First-principles data

In experiments on unstrained MoNiO4 (P2/c), the band gap is 1.7 eV (polycrystal, 295 K, optical reflectance edge). At the HSE06 level, wolframite-type MoNiO<sub>4</sub> (+2.4% [100] uniaxial strain, lateral dimensions fixed) (remark: not the ground state) shows a computed band gap of 3.23 eV.
When GaS (P63/mmc) is measured, the electron mobility is 25 cm²/(V s) (single crystal, 298 K, Hall mobility, n-type, under illumination, photo-Hall effect). When unstrained GaS (P63/mmc) is measured, the hole mobility is 80 cm²/(V s) (295 K). According to PBEsol on HSE06 bands+SOC, GaS [R3m] ((0001) biaxial strain, ε = -1.5%) has an electron mobility at 300 K (mean over directions) of 92.56 cm²/(V s), an electron mobility at 300 K (in the strained plane, on average) of 94.77 cm²/(V s), an electron mobility at 300 K (normal to the strained plane) of 88.14 cm²/(V s), a hole mobility at 300 K (mean over directions) of 55.59 cm²/(V s), a hole mobility at 300 K (in the strained plane, on average) of 14.52 cm²/(V s) and a hole mobility at 300 K (normal to the strained plane) of 137.8 cm²/(V s).
At the SCAN+rVV10 level, Hg<sub>4</sub>MgSeTe<sub>4</sub> [Imm2] shows an energy of formation of -0.34 eV/atom.
According to PBEsol, AlNiCo<sub>2</sub> [P4/mmm] (uniaxially strained by -1% along [110]) has a density of states within about 0.2 eV of the Fermi level of 1.212 states/eV per atom, a mean Fermi velocity of 1.859 10⁵ m/s, a spin polarisation near the Fermi level of -71.75 %, a largest spin moment on one atom of 1.300 μB, an energy relative to the unstrained cell of 0.883 meV/atom and a uniaxial stress, positive in tension of -2.632 GPa.
According to PBEsol, Sn<sub>2</sub>GePb<sub>5</sub> [R3m] has a bulk modulus of 35 GPa.
According to r2SCAN, La<sub>4</sub>C<sub>3</sub> [I-43d] has a volume of 22.0 Å³/atom.
At the OFR2 level, Ti3TaMoAl [I4/mmm] shows a computed band gap of 0.00 eV.
At the SevenNet-0 (machine-learned potential) level, ReRbCl<sub>6</sub> [R-3] ((10-10) biaxial strain, ε = +0.5%) shows a volume of 30.4 Å³/atom.
When unstrained InCuSe2 (I-42d) is measured, the band gap is 1.0 eV. According to HSE06, α-InCuSe<sub>2</sub> (uniaxially strained by -1.6% along [110]) has a computed smallest direct gap of 0.722 eV.
At the PBEsol level, Ga<sub>2</sub>CaSe<sub>2</sub>Te<sub>2</sub> [C2] shows a density of 4.884 g/cm³, a mean distance to the nearest neighbour of 2.539 Å, a lattice constant a of 9.335 Å, a lattice constant b of 8.784 Å, a lattice constant c of 6.609 Å and a β of the conventional cell of 132.0 °.
According to r2SCAN, ordered RuAl<sub>0.5</sub>Ga<sub>0.5</sub> [P4/mmm] has a density of 9.277 g/cm³, a mean distance to the nearest neighbour of 2.590 Å, a mean distance from Al to its 8 nearest neighbours of 2.590 Å and a mean distance from Ga to its 8 nearest neighbours of 2.590 Å.
According to PBEsol, AlNiAuTi [F-43m] has a volume of 14.4 Å³/atom.
According to PET-OMAD-S (machine-learned potential), Ni<sub>2</sub>ZrSi<sub>2</sub> [I4/mmm] has a shear modulus (Hill average) of 66.92 GPa, a Young's modulus (Hill average) of 177.2 GPa, an elastic constant C11 of 231.1 GPa, an elastic constant C12 of 105.7 GPa, an elastic constant C13 of 148.1 GPa and an elastic constant C33 of 259.2 GPa.
According to HSE06, TiNbGe2As2 [P4mm] has a density of states within about 0.2 eV of the Fermi level of 0.220 states/eV per atom.
According to PET-OMAD-S (machine-learned potential), MgRuPdIn [F-43m] (-0.8% biaxial strain in the (111) plane) (remark: without LO-TO splitting) has a top optical phonon of 286 cm-1.
According to r2SCAN, GaAlRh<sub>4</sub>Si<sub>4</sub> [C2/m] has an energy of formation of -0.66 eV/atom.
According to HSE06, RbMg4P2As [P4/mmm] (+1.2% uniaxial strain along [100]) has a computed smallest direct gap of 2.125 eV, an energy relative to the unstrained cell of 0.971 meV/atom and a uniaxial stress, positive in tension of 1.025 GPa.
According to r2SCAN, Cu<sub>4</sub>AgTa [F-43m] (remark: without LO-TO splitting) has a top optical phonon of 366 cm-1.
According to GW (G0W0@HSE06), Sc<sub>4</sub>Pb<sub>3</sub>O<sub>9</sub> [R-3] has a computed smallest direct gap of 3.500 eV.
At the HSE12s level, Ni<sub>3</sub>PdCo<sub>2</sub>As<sub>3</sub> [Amm2] shows a volume of 12.1 Å³/atom.
According to HSE06, Al2GaB2P5 [Cm] (+1.5% uniaxial strain along [010]) has a longest distance from Ga to its first shell of neighbours of 2.350 Å and a mean transverse strain of -0.243 %.
At the PBEsol level, Hg<sub>3</sub>ZnS<sub>3</sub>Te [Pmn2<sub>1</sub>] shows a lowest optical phonon at the zone centre (negative if imaginary) of 20.93 cm⁻¹.
At the r2SCAN level, RhRb<sub>3</sub>F<sub>6</sub> [R-3] shows a static permittivity of 5.7.
According to rVV10, InGeO<sub>3</sub> [P-31m] has a mean electron mass of 0.21 m_e.